Calculated properties

compound & space group & system & method & remark & V/N [Å³ per atom] & expt. \\
\hline
tetragonal CrAl$_3$ & I4/mmm, tetragonal & - & DFT (LDA) & - & 13.7 & - \\
rhombohedral Ge$_2$MnTe$_4$ & R-3m, rhombohedral & +0.5% (0001) biaxial strain & r2SCAN+rVV10 & - & 27.4 & - \\
monoclinic ordered Cu$_2$ZnSn$_{0.5}$Ge$_{0.5}$Se$_4$ & C2, monoclinic & at p = 1.5 GPa & DFT-HSE06 & doubtful: the cell may not be fully relaxed & 22.2 & - \\
orthorhombic Hf$_2$NbB$_4$ & Immm, orthorhombic & - & DFT (LDA) & - & 10.8 & - \\
tetragonal Ba$_4$PbO$_5$ & I4/m, tetragonal & - & DFT-PBEsol & - & 20.0 & - \\
tetragonal PtSiGe & P4$_2$/mmc, tetragonal & - & DFT-r2SCAN & - & 17.1 & - \\
trirutile ZnTa$_2$O$_6$ & - & +1% (100) biaxial strain & MACE-MPA-0 (machine-learned potential) & - & 12.0 & unstrained ZnTa2O6 (Pbcn): volume 11.32 Å³/atom (diffraction) \\
AgInS2 & P3m1 & - & WC & - & 24.1 & AgInS2 (R-3m): volume 19.76 Å³/atom (diffraction) \\
triclinic ordered Mg$_{0.5}$Cd$_{0.5}$Te$_{0.25}$Se$_{0.75}$ & P1, triclinic & - & DFT-HSE06 & - & 29.2 & - \\
trigonal MgPb$_3$Sn$_2$S$_6$ & P3m1, trigonal & -1.5% (0001) biaxial strain & SevenNet-0 (machine-learned potential) & - & 24.4 & - \\
N-Nb$_2$O$_5$ & - & +3% (100) biaxial strain & DFT-PBEsol & - & 14.5 & unstrained Nb2O5 (C2/c): volume 11.91 Å³/atom (diffraction) \\
WMoCr2C2 & Pm & - & DFT-PBEsol & - & 11.0 & - \\
orthorhombic Ga$_2$In$_2$B$_2$AsSb$_5$ & Pmm2, orthorhombic & at p = 4.5 GPa & DFT-r2SCAN & - & 24.2 & - \\
orthorhombic BeZn$_3$TeS$_3$ & Ima2, orthorhombic & - & DFT-r2SCAN & - & 20.3 & - \\
cubic HfOS & P2$_1$3, cubic & uniaxial strain ε = -1.5% along [001] & DFT-PBEsol & - & 14.9 & - \\
MgHF & Ima2 & - & PET-MAD-S 1.6 (machine-learned potential) & - & 10.6 & - \\